Simulation summary

formula; symmetry; case; method; remark; result; experimental value
ScPd2Al; Fm-3m; on the lattice of ScPd2Sn; MS2; -; "near-Fermi-level density of states (DOS, window half-width ≈ 0.2 eV) 0.486 states/eV per atom; Fermi-surface average of vF 6.551 10⁵ m/s"; -
TiRhCuAl; P4mm, #99; -; DFT-PBEsol; -; "near-Fermi-level density of states (DOS, window half-width ≈ 0.2 eV) 0.752 states/eV per atom; Fermi-surface average of vF 3.207 10⁵ m/s; G_VRH 70.23 GPa; polycrystalline Young's modulus (Hill) 185.1 GPa; elastic stiffness constant C11 247.3 GPa; elastic stiffness constant C12 117.1 GPa"; -
ZrLi; Pm-3m; on the lattice of ZrRu; DFT-PBE; -; "near-Fermi-level density of states (DOS, window half-width ≈ 0.2 eV) 0.985 states/eV per atom; Fermi-surface average of vF 3.398 10⁵ m/s"; -
TiWN; P4/nmm, #129; -; PW91; -; near-Fermi-level density of states (DOS, window half-width ≈ 0.2 eV) 0.857 states/eV per atom; -
NbWCo₆; P6̄m2, #187; -; DFT-PBEsol; -; "near-Fermi-level density of states (DOS, window half-width ≈ 0.2 eV) 0.961 states/eV per atom; G_VRH 146.9 GPa; polycrystalline Young's modulus (Hill) 376.9 GPa; elastic stiffness constant C11 493.6 GPa; elastic stiffness constant C12 199.1 GPa; elastic stiffness constant C13 167.7 GPa"; -
tetragonal YC₂; -; under +0.75% shear between [001] and [100]; DFT-PBE; -; "near-Fermi-level density of states (DOS, window half-width ≈ 0.2 eV) 0.255 states/eV per atom; Fermi-surface average of vF 9.332 10⁵ m/s"; -
LaAlGe; I4₁md, #109; -; DFT-PBE; doubtful; near-Fermi-level density of states (DOS, window half-width ≈ 0.2 eV) 0.194 states/eV per atom; -
RuIrAgCu; P3m1; -; DFT (r2SCAN); -; "near-Fermi-level density of states (DOS, window half-width ≈ 0.2 eV) 0.740 states/eV per atom; Fermi-surface average of vF 4.843 10⁵ m/s; G_VRH 82.21 GPa; polycrystalline Young's modulus (Hill) 217.6 GPa; elastic stiffness constant C11 400.5 GPa; elastic stiffness constant C12 154.4 GPa"; -
ZrNbMoC2; R3m; -; DFT-PBE; -; near-Fermi-level density of states (DOS, window half-width ≈ 0.2 eV) 0.298 states/eV per atom; -
Ti₂CN; P6̄m2, #187; -; DFT-PBEsol; -; "near-Fermi-level density of states (DOS, window half-width ≈ 0.2 eV) 0.353 states/eV per atom; Fermi-surface average of vF 4.504 10⁵ m/s; Drude plasma energy ħω_p averaged over directions 4.287 eV; bare in-plane plasma frequency ωp,ab 3.201 eV; Drude ħω_p (c-axis component) 5.885 eV; ρ × λ (directional average) 13.21 10⁻¹⁶ Ω m²"; -
C54-TiSi₂; -; under uniaxial strain of -1.5% in the [010] direction; DFT (r2SCAN); -; "near-Fermi-level density of states (DOS, window half-width ≈ 0.2 eV) 0.340 states/eV per atom; Drude plasma energy ħω_p averaged over directions 5.369 eV; ρ × λ (directional average) 12.03 10⁻¹⁶ Ω m²; total energy per atom referenced to zero strain 3.422 meV atom⁻¹; uniaxial normal stress (compression negative) -5.259 GPa"; unstrained TiSi2 (Fddd): plasma energy = 4.2 eV (Drude fit to optical constants)
Li₃Si; Pm3̄m, #221; -; revPBE; -; "near-Fermi-level density of states (DOS, window half-width ≈ 0.2 eV) 0.518 states/eV per atom; Fermi-surface average of vF 6.459 10⁵ m/s"; -
B2 RuAl; -; -; optB88-vdW; -; "near-Fermi-level density of states (DOS, window half-width ≈ 0.2 eV) 0.809 states/eV per atom; Fermi-surface average of vF 5.465 10⁵ m/s"; -
Zr₂HfCN₂; I4/mmm, #139; -; DFT (r2SCAN); -; "near-Fermi-level density of states (DOS, window half-width ≈ 0.2 eV) 0.244 states/eV per atom; G_VRH 183.3 GPa; polycrystalline Young's modulus (Hill) 444.5 GPa; elastic stiffness constant C11 500.9 GPa; elastic stiffness constant C12 162.9 GPa; elastic stiffness constant C13 115.2 GPa"; -
LaNi₂Si₂; I4/mmm, #139; with the lattice vectors of LaNi₂P₂; revPBE; -; near-Fermi-level density of states (DOS, window half-width ≈ 0.2 eV) 0.770 states/eV per atom; -
Ti₂NbCN₂; I4mm, #107; with the lattice vectors of Hf₂NbCN₂; SCAN; -; near-Fermi-level density of states (DOS, window half-width ≈ 0.2 eV) 0.373 states/eV per atom; -
alpha-Ta2C; P-3m1; -; DFT (r2SCAN); -; "near-Fermi-level density of states (DOS, window half-width ≈ 0.2 eV) 0.220 states/eV per atom; Fermi-surface average of vF 4.999 10⁵ m/s; Drude plasma energy ħω_p averaged over directions 3.809 eV; bare in-plane plasma frequency ωp,ab 3.665 eV; Drude ħω_p (c-axis component) 4.083 eV; ρ × λ (directional average) 22.42 10⁻¹⁶ Ω m²"; -
Zr; Fm-3m; -; DFT-PBEsol; -; "near-Fermi-level density of states (DOS, window half-width ≈ 0.2 eV) 1.431 states/eV per atom; Fermi-surface average of vF 5.069 10⁵ m/s"; -
D022 TiAl₃; -; under uniaxial strain of -1% in the [110] direction; PW91; -; "near-Fermi-level density of states (DOS, window half-width ≈ 0.2 eV) 0.426 states/eV per atom; Fermi-surface average of vF 4.677 10⁵ m/s"; -
TiAgGa₂; P4/mmm, #123; -; DFT-PBEsol; -; "near-Fermi-level density of states (DOS, window half-width ≈ 0.2 eV) 0.440 states/eV per atom; Fermi-surface average of vF 4.870 10⁵ m/s; G_VRH 56.20 GPa; polycrystalline Young's modulus (Hill) 145.9 GPa; elastic stiffness constant C11 179.4 GPa; elastic stiffness constant C12 88.32 GPa"; -
GaSbBP₃; P3m1, #156; with the lattice vectors of GaAlBP₃; DFT-PBE; -; near-Fermi-level density of states (DOS, window half-width ≈ 0.2 eV) 0.522 states/eV per atom; -
Cr3Si-type Ti₃Hg; -; -; DFT-PBEsol; -; "near-Fermi-level density of states (DOS, window half-width ≈ 0.2 eV) 0.831 states/eV per atom; G_VRH 76.93 GPa; polycrystalline Young's modulus (Hill) 193.4 GPa; elastic stiffness constant C11 259.8 GPa; elastic stiffness constant C12 68.86 GPa; elastic stiffness constant C44 66.58 GPa"; -
bct In; -; under uniaxial strain of +3% in the [100] direction; DFT (r2SCAN); -; "near-Fermi-level density of states (DOS, window half-width ≈ 0.2 eV) 0.430 states/eV per atom; Fermi-surface average of vF 15.57 10⁵ m/s; uniaxial normal stress (compression negative) 0.302 GPa"; -
IrCu2Al3; P4/mmm; -; DFT (r2SCAN); -; near-Fermi-level density of states (DOS, window half-width ≈ 0.2 eV) 0.321 states/eV per atom; -